{"compound": "La1 Lu1 Se3", "space_group": "No. 11", "method": "PBE", "calculated density [g/cm^3]": 6.066, "average nearest-neighbor distance ⟨d_NN⟩ [Å]": 2.817, "b [Å]": 4.237, "lattice constant c [Å]": 10.51, "mean radius of the first coordination shell around the selenium site [Å]": 2.983}
{"compound": "zinc-blende aluminum monophosphide", "system": "+2.25% biaxial strain in the (001) plane", "method": "PBE", "calculated density [g/cm^3]": 2.256, "average nearest-neighbor distance ⟨d_NN⟩ [Å]": 2.403, "shortest Al–X distance (X in the first shell) [Å]": 2.403, "maximum distance from Al to its first-shell neighbors [Å]": 2.403, "ε_zz (z normal to the (001) plane) [%]": -2.243, "lab value": "unstrained AlP (zincblende, F-43m): density 2.42 g/cm³ (298 K)"}
{"compound": "Al3 As1 Se3", "space_group": "No. 160", "method": "PBEsol", "calculated density [g/cm^3]": 4.266, "average nearest-neighbor distance ⟨d_NN⟩ [Å]": 2.615, "unit-cell edge length a [Å]": 7.906, "lattice constant c [Å]": 8.474, "mean bond length between the Al site and its 14 nearest neighbours [Å]": 3.418}
{"compound": "Fe", "space_group": "Fd-3m", "method": "PBE", "calculated density [g/cm^3]": 7.679, "average nearest-neighbor distance ⟨d_NN⟩ [Å]": 2.474, "unit-cell edge length a [Å]": 6.618, "mean radius of the first coordination shell around the iron site [Å]": 2.588, "lab value": "Fe (α, Im-3m): density 7.87 g/cm³"}
{"compound": "vacancy-ordered double perovskite rubidium hexachlorohafnate", "method": "PBEsol", "calculated density [g/cm^3]": 3.654, "average nearest-neighbor distance ⟨d_NN⟩ [Å]": 2.691, "unit-cell edge length a [Å]": 10.07, "mean bond length between the Hf site and its 6 nearest neighbours [Å]": 2.443}
{"compound": "P-aurous bromide", "method": "PBE+D3(BJ)", "calculated density [g/cm^3]": 8.418, "unit-cell edge length a [Å]": 4.205, "lattice constant c [Å]": 12.36, "lab value": "a = 4.296, c = 12.146 Å (diffraction); AuBr (tetragonal): density 8.2 g/cm³ (298 K)"}
{"compound": "InAlO3", "space_group": "R-3c", "method": "PBE", "calculated density [g/cm^3]": 6.131, "average nearest-neighbor distance ⟨d_NN⟩ [Å]": 1.964, "unit-cell edge length a [Å]": 5.230, "lattice constant c [Å]": 13.02, "mean bond length between the In site and its 12 nearest neighbours [Å]": 2.655}
{"compound": "Cd2 Mn1 O8 Zn5", "space_group": "No. 156", "method": "PBEsol", "calculated density [g/cm^3]": 5.909, "average nearest-neighbor distance ⟨d_NN⟩ [Å]": 2.000, "unit-cell edge length a [Å]": 3.311, "lattice constant c [Å]": 21.74, "mean bond length between the Mn site and its 4 nearest neighbours [Å]": 2.007}